DFT results

| compound | symmetry | system | functional | remark | calculated E_gap [eV] | measured |
|---|---|---|---|---|---|---|
| CsRbLi2Hg2Te4 | Cmm2, orthorhombic | - | HISS+SOC | - | 2.50 | - |
| AgScSiSe4 | I-4, tetragonal | - | WC | - | 1.45 | - |
| α-molybdenum ditelluride | - | uniaxial strain ε = -1.5% along [1-100] | r2SCAN0 | - | 1.92 | unstrained MoTe2 (2H, P63/mmc): band gap 1.0 eV (indirect, bulk) |
| K2H2S | C2/c, monoclinic | - | evGW0@r2SCAN | - | 6.41 | - |
| Cd2Hg2SSe3 | P3m1, trigonal | - | M05-2X | - | 2.96 | - |
| tetragonal SrCuO2 | - | - | HSEsol+SOC | - | 0.00 | SrCuO2 (phase not stated): optical gap 1.8 eV (charge-transfer gap) |
| zinc metagermanate ilmenite | - | under biaxial strain of +2.4% in the (0001) plane, other dimensions fixed | r2SCAN+SOC | - | 2.71 | - |
| CaAs2O6 | C2/m, monoclinic | - | DD-RSH-CAM+SOC | - | 7.25 | - |
| NiAs-type titanium arsenide | - | shear strain of +3% between the [11-20] and [1-100] directions | HSE06 hybrid DFT | - | 0.00 | - |
| NbMoSi4 | C2/m, monoclinic | at 4.5 GPa | HSE06 hybrid DFT | - | 0.00 | - |
| ε-Ag3Sn | - | uniaxial strain ε = +0.75% along [010] | HSE06 hybrid DFT | - | 0.00 | unstrained Ag3Sn (Pmmn): band gap 0 eV (a metal, no gap) |
| Ba2LaLuPd4P4 | C2/m | - | HSE06 hybrid DFT | - | 0.00 | - |
| Ag2PbO2 | C2/c | +2.4% biaxial strain in the (010) plane, other dimensions held | DFT-LDA | - | 1.37 | - |
| Ga5P2As3 | I-4m2, tetragonal | - | GGA-PBEsol | - | 0.92 | GaAs0.6P0.4 (alloy, F-43m): band gap 1.91 eV (300 K) |
| HfFeIrIn | F-43m, cubic | - | HSE06 hybrid DFT | doubtful | 0.84 | - |
| MgZnSi2Sb3P | P1 | -1.6% uniaxial strain along [001] | DD-r2SCANH | - | 1.19 | - |